Computed values

SCAN run on PdSn4 (Ccce) (remark: doubtful: it includes the strain energy of another functional's geometry) finished: formation energy = -0.20 eV/atom; vs measured: formation enthalpy -135 kJ/mol, or -0.2798 eV/atom
PET-MAD-S 1.6+D3(BJ) (machine-learned potential) run on Ru2GaP (P21) finished: formation energy = -0.52 eV/atom
PBE run on Hf2CSi (Pmn21) (remark: doubtful: it includes the strain energy of another functional's geometry) finished: formation energy = -0.54 eV/atom
rev-vdW-DF2 run on ordered MgGe0.5Si0.5N2 (P21) (remark: doubtful: it includes the strain energy of another functional's geometry) finished: formation energy = -1.03 eV/atom
PBEsol run on Ti7Nb3Si6 (P-62m) finished: formation energy = -0.78 eV/atom
SevenNet-0 (machine-learned potential) run on ordered ZnSn0.5Ge0.5O3 (R3) finished: formation energy = -1.56 eV/atom
PBEsol run on ordered Hf0.5Zr0.25Ti0.25O2 (I-4) finished: formation energy = -3.49 eV/atom
PBE+D3(BJ) run on BeIBr (Ima2) finished: formation energy = -0.98 eV/atom
PET-OMAD-S (machine-learned potential) run on ordered W0.8Mo0.2 (Fmmm) finished: formation energy = 0.00 eV/atom
MACE-MPA-0+D3(BJ) (machine-learned potential) run on HfSnO4 (P2/c) finished: formation energy = -2.77 eV/atom
r2SCAN+D3(BJ) run on NbMoWReS8 (Pmm2) finished: formation energy = -0.95 eV/atom
SevenNet-0 (machine-learned potential) run on Ca2NF (R-3m) finished: formation energy = -2.06 eV/atom